{"formula": "CaSO4", "sg": "F-43m", "case": "+1% uniaxial strain along [111]", "xc": "PET-MAD-S 1.6 (machine-learned potential)", "average volume per atom [Å³ per atom]": 25.4, "observed": "unstrained CaSO4 (Cmcm): volume = 12.72 Å³/atom (diffraction)"}
{"formula": "rhombohedral Ga4C", "sg": "R-3m", "case": "(0001) plane strained biaxially by +1%", "xc": "MACE-MPA-0 (machine-learned potential)", "average volume per atom [Å³ per atom]": 19.7}
{"formula": "trigonal SnGeO4", "sg": "P-3m1", "case": "(0001) plane strained biaxially by -2%", "xc": "rVV10", "average volume per atom [Å³ per atom]": 12.3}
{"formula": "monoclinic MgZn4O5", "sg": "Cm", "case": "(100) plane strained biaxially by +1%", "xc": "SevenNet-l3i5 (machine-learned potential)", "average volume per atom [Å³ per atom]": 12.5}
{"formula": "rhombohedral CuBiSbCl", "sg": "R3m", "case": "P = 1 GPa", "xc": "PBE+D3(BJ)", "average volume per atom [Å³ per atom]": 28.7}
{"formula": "orthorhombic GeSiCSn", "sg": "Pmm2", "xc": "DFT (PBE)", "average volume per atom [Å³ per atom]": 19.1}
{"formula": "orthorhombic MgAl3B8", "sg": "Pmmm", "case": "(001) plane strained biaxially by +3.6%", "xc": "DFT (PBE)", "average volume per atom [Å³ per atom]": 9.3}
{"formula": "trigonal TiMoN2", "sg": "P3m1", "xc": "DFT (PBE)", "average volume per atom [Å³ per atom]": 9.9}
{"formula": "W2MoCrN4", "sg": "P-3m1", "case": "+1.5% uniaxial strain along [11-20]", "xc": "MACE-MPA-0 (machine-learned potential)", "average volume per atom [Å³ per atom]": 9.7}
{"formula": "hexagonal Na5LiTe6", "sg": "P-62m", "xc": "DFT (PBEsol)", "average volume per atom [Å³ per atom]": 30.3}
{"formula": "TlGeI3", "sg": "Pm-3m", "xc": "PET-OMat-S (machine-learned potential)", "average volume per atom [Å³ per atom]": 41.6}
{"formula": "tetragonal NbZrCN", "sg": "P4/mmm", "case": "P = 16 GPa", "xc": "PET-OMat-S (machine-learned potential)", "average volume per atom [Å³ per atom]": 11.2}